cubic ZnO2, substitutional magnesium impurity at the zinc site, 25% Mg-doped by evGW@r2SCAN -> computed largest spacing between adjacent energy levels near the Fermi level 6.805 eV, computed E_gap (HOMO-LUMO) 6.805 eV [observed: ZnO2 (Pa-3): band gap = 4.5 eV (nanostructure, optical measurement)]
InAlN2 (R3m) by HSE03 -> computed largest spacing between adjacent energy levels near the Fermi level 1.472 eV, computed E_gap (HOMO-LUMO) 1.472 eV [observed: Al0.5In0.5N (alloy, wurtzite, P63mc): optical gap = 2.56 eV (film, sputtered on sapphire, degenerate n-type 10^20-10^21 cm-3, Burstein-Moss shifted)]
AlHgCsF6 (P312, trigonal), neutral interstitial hydrogen, 27 atoms/cell by PBEsol -> computed largest spacing between adjacent energy levels near the Fermi level 2.247 eV, computed E_gap (HOMO-LUMO) 0.184 eV
MnRb2Se2 (Ibam, orthorhombic), substitutional copper impurity at the manganese site, sublattice concentration 1/6 by PBEsol (remark: not the ground state) -> computed largest spacing between adjacent energy levels near the Fermi level 0.830 eV, computed E_gap (HOMO-LUMO) 0.000 eV
Th2NAsO (P3m1), neutral Th vacancy (next to 1 N and 3 O), 30-atom cell by MN15 -> computed largest spacing between adjacent energy levels near the Fermi level 2.426 eV, computed E_gap (HOMO-LUMO) 2.426 eV
WSr3O6 (P2_1/c, monoclinic), substitutional magnesium impurity at the strontium site (8-fold site), 8.33% Mg-doped by r2SCAN (remark: doubtful: the cell isn't fully relaxed) -> computed largest spacing between adjacent energy levels near the Fermi level 3.557 eV, computed E_gap (HOMO-LUMO) 3.557 eV
Al4InP5 (I-4m2, tetragonal), neutral vacancy on the phosphorus sublattice (site 2 of 3), 50 atoms/cell by PBEsol -> computed largest spacing between adjacent energy levels near the Fermi level 0.775 eV, computed E_gap (HOMO-LUMO) 0.137 eV
Al5Ga5CdO16 (Cm, monoclinic), neutral vacancy on the oxygen sublattice (site 8 of 12), 27 atoms/cell by r2SCAN -> computed largest spacing between adjacent energy levels near the Fermi level 2.896 eV, computed E_gap (HOMO-LUMO) 2.896 eV
Sn2HfBa3O9 (P-3m1, trigonal), substitutional indium impurity at the tin site, sublattice concentration 1/6 by B1WC -> computed largest spacing between adjacent energy levels near the Fermi level 3.912 eV, computed E_gap (HOMO-LUMO) 0.000 eV
PdRb2N2O4Cl2 (Cmce, orthorhombic), neutral interstitial copper, 44 atoms/cell by HLE17 -> computed largest spacing between adjacent energy levels near the Fermi level 0.461 eV, computed E_gap (HOMO-LUMO) 0.303 eV
CdMgSTe (Pmm2, orthorhombic), neutral vacancy on the cadmium sublattice, 32 atoms/cell by optB88-vdW -> computed largest spacing between adjacent energy levels near the Fermi level 0.822 eV, computed E_gap (HOMO-LUMO) 0.822 eV
rock-salt ZnO, substitutional cadmium impurity at the zinc site, sublattice concentration 1/16 by vdW-DF2 -> computed largest spacing between adjacent energy levels near the Fermi level 0.775 eV, computed E_gap (HOMO-LUMO) 0.775 eV [observed: undoped ZnO (hexagonal, P63mc): band gap = 3.35 eV]
VPb2O2F5 (P-1, triclinic), substitutional aluminum impurity at the lead site (site 1 of 2), sublattice concentration 1/8 by PBEsol (remark: doubtful) -> computed largest spacing between adjacent energy levels near the Fermi level 2.420 eV
K3H2F (Immm), O substituting for F, 1 in 5 by HSE06 -> computed largest spacing between adjacent energy levels near the Fermi level 2.819 eV, computed E_gap (HOMO-LUMO) 1.997 eV, net μ_spin per cell 1 μ_B, maximum site-projected spin moment 0.949 μ_B
AlGa2As3 (Cc, monoclinic) by PBEsol -> computed largest spacing between adjacent energy levels near the Fermi level 0.907 eV, computed E_gap (HOMO-LUMO) 0.907 eV
wolframite-type MoNiO4, substitutional carbon impurity at the oxygen site (next to 2 Mo and 1 Ni), sublattice concentration 1/32 by r2SCANh (remark: not the ground state) -> computed largest spacing between adjacent energy levels near the Fermi level 1.534 eV, computed E_gap (HOMO-LUMO) 1.534 eV, net μ_spin per cell 16 μ_B, maximum site-projected spin moment 1.716 μ_B [observed: undoped MoNiO4 (P2/c): band gap = 1.7 eV (polycrystal, 295 K, optical reflectance edge)]
Hg3Cd5Se4Te4 (Pm, monoclinic), substitutional zinc impurity at the mercury site (site 1 of 3), sublattice concentration 1/6 by B1WC -> computed largest spacing between adjacent energy levels near the Fermi level 0.655 eV, computed E_gap (HOMO-LUMO) 0.655 eV
CdHg2Zn2Te5 (Cm) by HISS -> computed largest spacing between adjacent energy levels near the Fermi level 1.288 eV, computed E_gap (HOMO-LUMO) 1.288 eV
AlGa6InN8 (F-43m, cubic), neutral gallium self-interstitial, 32 atoms/cell by HSE06 -> computed largest spacing between adjacent energy levels near the Fermi level 1.273 eV, computed E_gap (HOMO-LUMO) 0.000 eV
Ga5P4Sb (I-4, tetragonal), neutral interstitial oxygen, 30 atoms/cell by SCAN -> computed largest spacing between adjacent energy levels near the Fermi level 1.424 eV, computed E_gap (HOMO-LUMO) 1.424 eV
CrMnF5 (C2/c, monoclinic), substitutional gallium impurity at the manganese site, sublattice concentration 1/4 by HSE06 (remark: doubtful) -> computed largest spacing between adjacent energy levels near the Fermi level 1.570 eV
c-Zr3N4, substitutional copper impurity at the zirconium site, 4.17% Cu-doped by PBEsol -> computed largest spacing between adjacent energy levels near the Fermi level 0.719 eV, computed E_gap (HOMO-LUMO) 0.000 eV [observed: undoped Zr3N4 (cubic (c-Zr3N4), I-43d): band gap = 1.6 eV]
Hg2NaKBr6 (R-3, rhombohedral) by SG4 -> computed largest spacing between adjacent energy levels near the Fermi level 2.226 eV, computed E_gap (HOMO-LUMO) 2.226 eV
wurtzite SiC by RS-DDH -> computed largest spacing between adjacent energy levels near the Fermi level 3.302 eV, computed E_gap (HOMO-LUMO) 3.302 eV [observed: band gap = 3.33 eV (2H, indirect, exciton gap)]